DFT results

formula  space group  case  functional  remark  result  measured
NiSiS2Se  C2/m, no. 12  constrained to the PdSiS2Se lattice  HSE  -  theoretical smallest direct gap 2.848 eV  -
Co6GaAl5  Cmmm  -  SevenNet-0 (machine-learned potential)  -  bulk modulus 189 GPa  -
Ba4Ni  Fdd2, no. 43  (001) plane strained biaxially by +2%, remaining dimensions unchanged  r²SCAN  -  mean distance to the nearest neighbour 3.078 Å; shortest distance from Ni to its first shell of neighbours 3.009 Å; longest distance from Ni to its first shell of neighbours 3.217 Å  -
Hf3ScGe4Sb4  Fmm2, no. 42  -  SOGGA  -  density of states within about 0.4 eV of the Fermi level 0.411 states/eV per atom  -
NbCo2Si  Fm-3m, no. 225  -  r²SCAN  -  lattice constant a 5.854 Å; density 7.907 g/cm³; mean distance to the nearest neighbour 2.535 Å  -
CsLiZrF6  P312, no. 149  biaxially strained by +3% in the (0001) plane  HSE  -  volume 19.7 Å³/atom  -
C10H9BrClNO2  P21  at 8 GPa  HSE06+D3  -  mean electron effective mass 1.86 m_e  -
In2SeS  Cm, no. 8  -  DD-r2SCANH  -  theoretical smallest direct gap 2.281 eV  -
CSe2  P-3m1  -  r2SCAN+rVV10  -  density 5.591 g/cm³; mean distance to the nearest neighbour 2.252 Å; lattice constant a 3.088 Å; lattice constant c 6.111 Å; shortest distance from C to another atom 2.252 Å  -
Mg4SSe3  Pmn21  -  PET-OMat-S (machine-learned potential)  -  formation energy -1.30 eV/atom  -
Li3NiH6  C2/m, no. 12  -  PET-OMat-S (machine-learned potential)  -  formation energy -0.25 eV/atom  -
PbCd2SnS4  Pmmm, no. 47  -  r²SCAN  -  lattice constant a 4.009 Å; lattice constant b 5.676 Å; lattice constant c 8.047 Å; density 6.159 g/cm³; mean distance to the nearest neighbour 2.819 Å  -
FrKGaAgCl6  F-43m, no. 216  constrained to the FrKScAgCl6 lattice  GGA-PBEsol  -  median energy of the optical transitions 7.750 eV  -
Mg2V2O7  C2/m, no. 12  -  r²SCAN  -  transverse speed of sound in a polycrystal 3.825 km/s; elastic Debye temperature 557.0 K  -
rock-salt LaN  Fm-3m  -  revTPSS  -  volume 18.5 Å³/atom  volume 18.62 Å³/atom (diffraction)
Ba2NbIrO6  Fm-3m, no. 225  -  r²SCAN  -  formation energy -2.66 eV/atom  -
BeZn2SeTe2  Imm2  -  SevenNet-0+D3(BJ) (machine-learned potential)  -  bulk modulus 53 GPa  -
Y2Ru2Ga3  C2/m  -  GAM  -  volume 18.9 Å³/atom  -
La4PSe3  I4/mmm, no. 139  biaxially strained by +2.25% in the (001) plane  GGA-PBEsol  -  density of states within about 0.2 eV of the Fermi level 0.524 states/eV per atom; energy relative to the unstrained cell 16.65 meV/atom; mean in-plane stress, positive in tension 4.075 GPa  -
TiNi3  P6_3/mmc, no. 194  -  MEAM (force field)  -  volume 12.1 Å³/atom  -
V2Se3  P-31c, no. 163  -  GGA-PBEsol  doubtful: it relaxed to a cell whose proportions differ from the given one's by over 8%  volume 17.7 Å³/atom  -
ZrMn2Zn3  P4/mmm  -2% biaxial strain in the (001) plane  r²SCAN  -  net magnetic moment 0.00 μB/atom  -
Co7CuNi2  P3m1, no. 156  -  MACE-MPA-0 (machine-learned potential)  -  elastic constant C44 71.08 GPa; Poisson's ratio (Hill average) 0.302; longitudinal speed of sound in a polycrystal 5.896 km/s; transverse speed of sound in a polycrystal 3.139 km/s; elastic Debye temperature 469.4 K  -
Zr2PtRu3Si4  P-4m2, no. 115  -  AM05  -  theoretical band gap 0.00 eV  -